DFT results

| crystal | symmetry | case | theory | result | experiment |
|---|---|---|---|---|---|
| CrHfN3Zr | P3m1 | vanadium dopant on a chromium site, 1 of 6 replaced | PBE | lattice constant a 3.183 Å; lattice constant c 7.456 Å; mean distance from the doped site to its 6 nearest neighbours 2.163 Å; change in volume per atom 0.396 % | - |
| KO3Pd2 | R-3m | - | PBE | lattice constant a 6.225 Å; lattice constant c 18.54 Å | a = 6.073, c = 18.777 Å (293 K, diffraction) |
| PdPtSi | I-4m2 | ε_biaxial = +3%, strain plane (001) | PBEsol | lattice constant a 4.125 Å; lattice constant c 5.499 Å | - |
| B2NP | - | thin film exposing the (11-20) face, thickness t ≈ 7 Å (ordered-cell indices) | PBEsol | lattice constant a 5.010 Å; lattice constant b 5.089 Å; mean distance to the nearest neighbour 1.631 Å; height between the outermost atoms 6.609 Å | - |
| CGeSi2 | Pmm2 | - | PBE | lattice constant a 3.450 Å; lattice constant b 3.584 Å; lattice constant c 5.113 Å | - |
| MnS2Zn | Cm | - | PBE | lattice constant a 6.627 Å; lattice constant b 3.879 Å; lattice constant c 6.773 Å | - |
| AlInO3 | R3c | cadmium dopant on an indium site (Cd_In), 1 of 8 replaced | LDA | lattice constant a 5.104 Å; lattice constant c 13.18 Å; mean distance from the doped site to its 6 nearest neighbours 2.260 Å; change in volume per atom 0.129 % | - |
| TaNb2CN2 | P3m1 | - | r2SCAN | lattice constant a 2.983 Å; lattice constant c 8.603 Å | - |
| B4 MgO | - | - | r2SCAN | lattice constant a 3.285 Å; lattice constant c 5.022 Å; density 2.852 g/cm³; mean distance to the nearest neighbour 1.968 Å; shortest distance between two atoms 1.968 Å | MgO (periclase, Fm-3m): density 3.6 g/cm³ (specific gravity) |
| ReSTe | I-4m2 | - | PBE | lattice constant a 7.199 Å; lattice constant c 10.18 Å | - |
| ordered HgS0.5Se0.5 | P3m1 | - | r2SCAN | lattice constant a 4.279 Å; lattice constant c 14.01 Å; density 7.656 g/cm³; mean distance to the nearest neighbour 2.605 Å; shortest distance between two atoms 2.565 Å | - |
| BiGe2Sb3Te8 | P1 | gallium dopant on a germanium site (Ga_Ge) (site 2 of 2), 1 of 4 replaced | PBE | lattice constant a 4.461 Å; lattice constant b 7.547 Å; lattice constant c 13.32 Å; mean distance from the doped site to its 6 nearest neighbours 3.007 Å; change in volume per atom 0.488 % | - |
| Sc2InAlO6 | R3 | Sn substituting for Al, 1 in 4 | LDA | lattice constant a 5.230 Å; lattice constant c 13.90 Å; mean distance from the doped site to its 6 nearest neighbours 2.075 Å; change in volume per atom 3.087 % | - |
| ordered CaTe0.75Se0.25 | Pm-3m | bismuth dopant on a calcium site (Bi_Ca) (next to 2 Se and 4 Te), 6.25% Bi doping | PBEsol | lattice constant a 6.219 Å; mean distance from the doped site to its 6 nearest neighbours 3.157 Å; change in volume per atom 0.688 % | - |
| ordered WSe0.25Te1.75 | Pm | molybdenum dopant on a tungsten site (Mo_W) (site 1 of 4), 1 of 8 replaced | rev-vdW-DF2 | lattice constant a 6.069 Å; lattice constant b 3.507 Å; lattice constant c 14.02 Å; mean distance from the doped site to its 6 nearest neighbours 2.684 Å; change in volume per atom -0.056 % | - |
| wurtzite ZnSe | P63mc | - | PBEsol | lattice constant a 3.980 Å; lattice constant c 6.540 Å; density 5.345 g/cm³; mean distance to the nearest neighbour 2.441 Å; mean distance from Se to its 4 nearest neighbours 2.442 Å | a = 4 Å (wurtzite, metastable phase), density 5.266 g/cm³ (wurtzite) |
| GeSe4Tl2Zn | I-42m | - | PBEsol | lattice constant a 7.917 Å; lattice constant c 6.392 Å; density 7.152 g/cm³; mean distance to the nearest neighbour 2.603 Å; shortest distance between two atoms 2.389 Å | - |
| Mn2Na14O9 | P-3 | phosphorus dopant on an oxygen site (P_O) (site 3 of 3), 1 of 9 replaced | PBEsol | lattice constant a 6.808 Å; lattice constant c 9.642 Å; mean distance from the doped site to its 8 nearest neighbours 2.698 Å; change in volume per atom 9.006 % | - |
| CdO6Sn2Zn | R3 | indium dopant on a zinc site (In_Zn), 1 of 4 replaced | PBE | lattice constant a 5.515 Å; lattice constant c 14.82 Å; mean distance from the doped site to its 3 nearest neighbours 2.168 Å; change in volume per atom 2.159 % | - |
| PbSe | - | thin film exposing the (001) face, thickness: approx. 9 Å | PBEsol | lattice constant a 4.311 Å; mean distance to the nearest neighbour 2.960 Å; height between the outermost atoms 5.983 Å | - |
| α-Pt2Si | - | - | PBE | lattice constant a 3.968 Å; lattice constant c 6.021 Å | a = 3.933, c = 5.91 Å (tetragonal) |
| hcp Li | P63/mmc | - | PBE | lattice constant a 3.049 Å; lattice constant c 4.996 Å; density 0.573 g/cm³; mean distance to the nearest neighbour 3.049 Å; mean distance from Li to its 12 nearest neighbours 3.053 Å | a = 3.11 Å (hcp, low-temperature allotrope), density 0.544 g/cm³ (hcp, 78 K, X-ray diffraction) |
| ordered Sn0.375Si0.625 | R3m | arsenic dopant on a silicon site (As_Si) (site 4 of 5), +1.6% (0001) epitaxial strain, dopant fraction 1/20 | LDA | lattice constant a 4.182 Å; lattice constant c 39.90 Å; mean distance from the doped site to its 4 nearest neighbours 2.545 Å; change in volume per atom -0.244 % | - |
| NbMoS4 | Cm | Ta substituting for Nb, 25% Ta | r²SCAN+D3(BJ) | lattice constant a 12.18 Å; lattice constant b 3.261 Å; lattice constant c 5.655 Å; mean distance from the doped site to its 6 nearest neighbours 2.442 Å; change in volume per atom 0.086 % | - |